Simulation summary

PET-OMAD-S (machine-learned potential) predicts that tetragonal BaAl₂Te₄ (barium aluminum telluride) in I422 has a bulk modulus of 24 GPa.
r2SCAN gives tetragonal Ge1 Sr4 Te5 in I4/mmm a lowest optical phonon at the zone centre (negative if imaginary) of -137.7 cm⁻¹, a mean electronic relative permittivity of 9.534 and a long-wavelength refractive index (mean over directions) of 3.088.
As measured, C1 N1 (Pbca) has a refractive index of 1.462 (film, at 670 nm, 100 K, two-laser interferometry). HSE06+BSE predicts that orthorhombic C1 N1 in Pnnm (+1% strain applied along the [010] axis) has a refractive index at 589 nm with excitons of 2.282.
HSE06 gives trigonal Al3 In1 N2 P2 in P3m1 a calculated smallest direct gap of 0.393 eV, a hole mass (harmonic mean over directions) of 0.389 m_e, a shear modulus (Hill average) of 56.46 GPa, a Young's modulus (Hill average) of 145.9 GPa, an elastic constant C11 of 188.7 GPa and an elastic constant C12 of 78.75 GPa.
MACE-MPA-0 (machine-learned potential) predicts that tetragonal SrNi₂Si₂ (strontium nickel silicide) in I4/mmm ((001)-plane biaxial strain: -1.2%) has an energy relative to the unstrained cell of 2.057 meV/atom and a mean in-plane stress, positive in tension of -1.632 GPa.
r2SCAN predicts that monoclinic Br1 Cs6 H4 I1 in C2/m has a mean electron mass of 0.52 m_e.
r2SCAN gives monoclinic Cs1 H1 Te1 in P2₁/m a volume of 40.3 Å³/atom.
r2SCAN predicts that monoclinic Mg₂ZnCdSe₄ (magnesium zinc cadmium selenide) in Cm ((010)-plane biaxial strain: +2%) has an energy relative to the unstrained cell of 5.867 meV/atom and a mean in-plane stress, positive in tension of 1.802 GPa.